DFT results

Within PBE+D3(BJ), a 2D form of BiSbSe2Te [R-3m, No. 166] (1L) is found to have a mean distance to the nearest neighbour of 2.899 Å, a height between the outermost atoms of 7.255 Å and a lattice constant a of 4.142 Å.
Within rVV10, NbWTe4 [Cm] is found to have a mean spacing of the layers of 6.967 Å.
The (100) surface of Ruddlesden–Popper Cs2CdCl4 [I4/mmm] (13.4 Å film) was studied in HSE06, where its computed band gap equals 4.3 eV. Experiment gives Cs2CdCl4 (Ruddlesden-Popper n=1, I4/mmm) an optical gap of 4.91 eV (nanostructure, 11 nm, diffuse reflectance UV-vis).
The (11-20) surface of In2NSb [R3m, No. 160] (7.8-Å-thick slab) was studied in PBEsol, where its density of states within about 0.2 eV of the Fermi level equals 0.155 states/eV per atom.
SnPbSSe [R3m, No. 160] was studied in LDA, where its computed smallest direct gap equals 0.160 eV.
Within PBE, the point defect Sb_Se in Zn3SSeTe [P3m1, No. 156] (1-in-4 replacement) is found to have a lattice constant a of 4.106 Å, a lattice constant c of 10.18 Å, a mean distance from the doped site to its 4 nearest neighbours of 2.579 Å and a change in volume per atom of 1.879 %.
Within AIREBO (force field), a sheet of rhombohedral graphite (C) [R-3m] (1 layer) (remark: doubtful: it includes the strain energy of another functional's geometry) is found to have a cleavage energy of 0.3 J/m2.
A 2D form of AsSbSTe2 [R3m, No. 160] (1L) was studied in LDA, where its ionization energy equals 5.1 eV.